DFT results

When the (110) surface plane of Sc₂GaN₃ (scandium gallium nitride) (space group I4/mmm, No. 139) (6.6 Å film) is calculated with PET-OMAD-S (machine-learned potential), the surface energy per unit area is 1.1 J m-2. We ran PBEsol on the (10-10) surface plane of TiCrAlC (titanium chromium aluminum carbide) (space group P-3m1, No. 164) (12.8 Å film) (remark: doubtful: it includes the strain energy of another functional's geometry) and found that its surface energy per unit area is 3.0 J m-2. We ran PBE on GeSiTi₂ (space group Pmmm, No. 47) and found that its unit-cell edge length a is 3.667 Å, its b-axis length is 3.793 Å and its lattice parameter c is 4.444 Å. When CsF6Sb (R-3) is measured, a = 7.904, c = 8.261 Å (single crystal, single-crystal X-ray diffraction). We ran PBE on CsF₆Sb (space group R-3, No. 148) and found that its unit-cell edge length a is 8.154 Å, its lattice parameter c is 8.360 Å, its calculated density is 3.815 g/cm³, its average nearest-neighbor distance is 2.082 Å and its shortest interatomic distance is 1.923 Å.